* ordered Sc$_{0.25}$Ga$_{0.25}$Al$_{0.5}$N (#82): DFT (r2SCAN) calculated band gap 3.64 eV
* Zr$_{2}$Ir (#140): DFT-PBEsol calculated band gap 0.00 eV [observed: band gap 0 eV (a metal, no gap)]
* NaLi$_{2}$Sb (#225), under 7.5 GPa pressure: r2SCAN0 calculated band gap 2.42 eV
* ZnO (#216), under 9 GPa pressure: HSE06@PBE calculated band gap 2.59 eV [observed: ZnO (zinc blende, F-43m) at ambient pressure: band gap 3.27 eV]
* In$_{2}$AlAsSb$_{2}$ (#119): BLYP calculated band gap 0.00 eV
* AlB3As4 (P-43m): DFT-PBE calculated band gap 0.85 eV
* Mo2ZrTiN4 (P4mm): DFT-PBE calculated band gap 0.00 eV
* cristobalite-type BAsO$_{4}$, under 10 GPa pressure: HSE06+D3(BJ) calculated band gap 6.51 eV
* CuAl$_{4}$ (#139): DFT-PBEsol calculated band gap 0.00 eV
* ordered In$_{0.5}$Al$_{0.5}$Sb (#115): GW (G0W0@PBE) calculated band gap 1.09 eV
* wurtzite AlN (P63mc), +2% biaxial strain in the (0001) plane, other dimensions held: GW (G0W0@PBE) calculated band gap 5.31 eV [observed: unstrained AlN (2H, P63mc): band gap 6.2 eV (direct)]
* K$_{4}$HgP$_{2}$ (#166): PBE0@PBE calculated band gap 2.32 eV